| formula | space group | case | functional | remark | result | measured |
|---|---|---|---|---|---|---|
| zinc-blende AlAs | F-43m | - | SG4 | - | volume 22.7 Å³/atom | volume 22.67 Å³/atom (diffraction) |
| trigonal Zn2Hg4Se5Te | P3m1 | under biaxial strain of +2% in the (10-10) plane | r2SCAN | - | energy relative to the unstrained cell 5.032 meV/atom; mean in-plane stress, positive in tension 1.477 GPa | - |
| Hg4S2SeTe | I-4 | - | LDA | - | bulk modulus 58 GPa | - |
| monoclinic ScGaN2 | P2/m | under biaxial strain of +1.2% in the (100) plane | PBEsol | - | computed smallest direct gap 1.148 eV | - |
| monoclinic WAlS4 | C2/m | - | PET-MAD-S 1.6 (machine-learned potential) | - | shear modulus (Hill average) 43.64 GPa; Young's modulus (Hill average) 104.6 GPa; Poisson's ratio (Hill average) 0.198; longitudinal speed of sound in a polycrystal 4.826 km/s; transverse speed of sound in a polycrystal 2.962 km/s; elastic Debye temperature 365.6 K | - |
| monoclinic Ba4PN | P2/m | - | PBEsol | - | longitudinal speed of sound in a polycrystal 2.360 km/s; transverse speed of sound in a polycrystal 1.142 km/s; elastic Debye temperature 111.5 K | - |
| tetragonal K5AuO2S | P4/mmm | - | HSE03+SOC | without LO-TO splitting | highest zone-center phonon 617 cm-1 | - |
| tetragonal BaCdAu2Ga | I-4m2 | - | HSE06 | - | density of states within about 0.2 eV of the Fermi level 0.435 states/eV per atom | - |
| orthorhombic TaB | Cmcm | - | optB88-vdW | without LO-TO splitting | highest zone-center phonon 560 cm-1 | - |
| tetragonal K2Ca2SbAs | P4mm | - | PBEsol on HSE06 bands+SOC | - | electron mobility at 300 K (mean over directions) 93.84 cm²/(V s); electron mobility at 300 K (in the basal plane) 99.36 cm²/(V s); electron mobility at 300 K (along c) 82.79 cm²/(V s) | - |
| trigonal Nb3Co2Cu | P-3m1 | -1% [11-20] uniaxial strain | r2SCAN | without LO-TO splitting | highest zone-center phonon 255 cm-1 | - |
| orthorhombic Ag4CuNCl2 | Immm | - | PBEsol | - | volume 18.9 Å³/atom | - |
| tetragonal Bi | I4/mmm | - | mBEEF | doubtful: it relaxed to a cell whose proportions differ from the given one's by over 8% | density of states within about 0.2 eV of the Fermi level 0.654 states/eV per atom; mean Fermi velocity 13.57 10⁵ m/s | - |
| monoclinic Ga2Al2As3Sb | C2 | under biaxial strain of -3% in the (001) plane | HISS | - | volume 23.1 Å³/atom | - |
| triclinic BeZnSi2Sb3P | P1 | - | LC-ωPBE | - | energy of mixing from BeZnSi2P4 and BeZnSi2Sb4 in the I-4 structure 37.20 meV/atom | - |
| CdZn3O4 | R3m | -2.4% biaxial strain in the (11-20) plane, other dimensions held | r2SCAN | - | mean in-plane stress, positive in tension -7.928 GPa | - |
| orthorhombic BaCaGa4O8 | Imm2 | at 5 GPa | PBEsol | - | lowest optical phonon at the zone centre (negative if imaginary) 92.82 cm⁻¹; mean electronic relative permittivity 3.662; long-wavelength refractive index (mean over directions) 1.913 | - |
| La4SnGe3 | Cm | -3% biaxial strain in the (010) plane, other dimensions held | PBEsol | without LO-TO splitting | highest zone-center phonon 191 cm-1 | - |
| tetragonal K2GaH5 | P4/mmm | - | vdW-DF3-opt1 | - | formation energy -0.17 eV/atom | - |
| orthorhombic TaAgAl | Imma | - | PBEsol | - | formation energy -0.02 eV/atom | - |
| tetragonal Sc3CoIn2 | P4/mmm | under biaxial strain of -2.4% in the (110) plane | PET-OMat-S (machine-learned potential) | - | lowest optical phonon at the zone centre (negative if imaginary) 71.83 cm⁻¹ | - |
| rhombohedral ScInGa2N4 | R-3m | - | sX-LDA | - | computed smallest direct gap 2.718 eV | - |
| orthorhombic CaMg | Cmmm | - | HSE12s | - | computed band gap 0.00 eV | - |
| tetragonal RhZn2In | I-4m2 | - | HSE06 | - | formation energy -0.38 eV/atom | - |